Simulation summary

Calculations on GdAl₂ [Fd3̄m, #227] with GGA-PBEsol yield a net magnetization of 2.46 Bohr magnetons per atom. Experiment gives it a saturation moment per atom of 2.277 μB (pendulum magnetometer).

Calculations on SbAlBr₆ [C2/m, #12] with GW (G0W0@r²SCAN) yield a calculated band-gap energy of 4.82 eV.

With r2SCAN meta-GGA, we obtain for Hf₆InGaN [F4̄3m, #216] a volume of 18.8 Å3/atom.

With vdW-DF-cx, we obtain for MnAl₂PbO₆ [R3, #146] (remark: not the ground state) a net magnetization of 0.30 Bohr magnetons per atom.

Calculations on W₃ReO₁₂ [I4mm, #107] with SevenNet-l3i5 (machine-learned potential) (remark: doubtful; without LO-TO splitting) yield a highest-frequency Γ mode without LO–TO splitting of 1021 1/cm.

With GGA-PBEsol, we obtain for Ti₂Ni₄CdGa [P4/mmm, #123] a volume of 13.0 Å3/atom.

With HSE06 hybrid DFT, we obtain for Ga₆PAs₅ [C2, #5] a calculated band-gap energy of 1.50 eV.

With GGA-PBEsol, we obtain for TaWN₂ [P3̄m1, #164] (with the lattice vectors of TaNbN₂) a calculated band-gap energy of 0.00 eV.